Computed values

## AlSi2C2N (P3m1)
DFT (r2SCAN) results
bulk modulus: 220 GPa

## BaCd2O3 (barium cadmium oxide) (Immm)
DFT (r2SCAN) results
bulk modulus: 103 GPa

## In2Se3 (R3m)
DFT (r2SCAN) results
bulk modulus: 26 GPa
measured: bulk modulus 40 GPa (3-layer polytype, powder, synchrotron XRD in diamond anvil cell)

## Ti4GaGe (titanium gallium germanide) (P-6)
DFT (r2SCAN) results
bulk modulus: 129 GPa

## CsGa3Te4 (cesium gallium telluride) (Cmmm)
r2SCAN+rVV10 results
bulk modulus: 22 GPa

## Tl3AsS3 (R3m)
r2SCAN+rVV10 results
bulk modulus: 26 GPa

## Nb2InC (niobium indium carbide) (R-3m)
DFT (r2SCAN) results
bulk modulus: 163 GPa

## Hf15WO32 (hafnium tungsten oxide) (P1)
DFT (r2SCAN) results
bulk modulus: 215 GPa

## ScCo4B4 (scandium cobalt boride) (P2/c)
DFT (r2SCAN) results
bulk modulus: 231 GPa

## Hf12TlPbGe4C6 (P-6)
DFT (r2SCAN) results
bulk modulus: 152 GPa

## LiRh2O4 (lithium rhodium oxide) (P21/c)
DFT (r2SCAN) results
bulk modulus: 152 GPa

## GaAlSe3 (Pnma)
r2SCAN+rVV10 results
bulk modulus: 40 GPa

## CaNiAs (I41md)
r2SCAN+rVV10 results
bulk modulus: 89 GPa

## Nd-Mg-Ni compound NdMg2Ni9 (R-3m)
DFT (r2SCAN) results
bulk modulus: 144 GPa

## Tl2U2O7 (thallium uranium oxide) (Imma)
DFT (r2SCAN) results
bulk modulus: 81 GPa

## RhPtSb2 (rhodium platinum antimonide) (P-3m1)
DFT (r2SCAN) results
bulk modulus: 148 GPa

## BiMg2O3(OH)3 (Cm)
r2SCAN+rVV10 results
bulk modulus: 88 GPa

## Pt-Cu-Al compound Pt3CuAl (Cmcm)
DFT (r2SCAN) results
bulk modulus: 226 GPa

## Ni-In-Sn compound Ni7In4Sn3 (P6/m)
DFT (r2SCAN) results
bulk modulus: 122 GPa

## Ni16CoSi7O32 (Cm)
r2SCAN+U results
bulk modulus: 160 GPa

## ScTcN2 (scandium technetium nitride) (Pnma)
DFT (r2SCAN) results
bulk modulus: 257 GPa

## InOF (P63mc)
r2SCAN+rVV10 results
bulk modulus: 110 GPa

## B2O3-II
DFT (r2SCAN) results
bulk modulus: 174 GPa
measured: bulk modulus 169 GPa (powder, synchrotron X-ray diffraction in a diamond anvil cell)

## BaSr8In12Se15 (barium strontium indium selenide) (P31m)
r2SCAN+rVV10 results
bulk modulus: 39 GPa

## Ti4Pd20AgAu11In4 (P2/m)
DFT (r2SCAN) results
bulk modulus: 166 GPa

## Ti8Re2Os7Si2 (titanium rhenium osmium silicide) (I4/mmm)
DFT (r2SCAN) results
bulk modulus: 263 GPa

## Li-Mg-Ni-Al compound LiMgNi3Al2 (I4mm)
DFT (r2SCAN) results
bulk modulus: 58 GPa

## V4AlC3 MAX phase
DFT (r2SCAN) results
bulk modulus: 232 GPa

## FeGe16Si6O44(PO4) (C2)
DFT (r2SCAN) results
bulk modulus: 41 GPa

## La3CBi (Cmmm)
DFT (r2SCAN) results
bulk modulus: 53 GPa

## SrSnNb4O12 (strontium tin niobium oxide) (P-1)
DFT (r2SCAN) results
bulk modulus: 93 GPa

## ScB2C (Pbam)
DFT (r2SCAN) results
bulk modulus: 201 GPa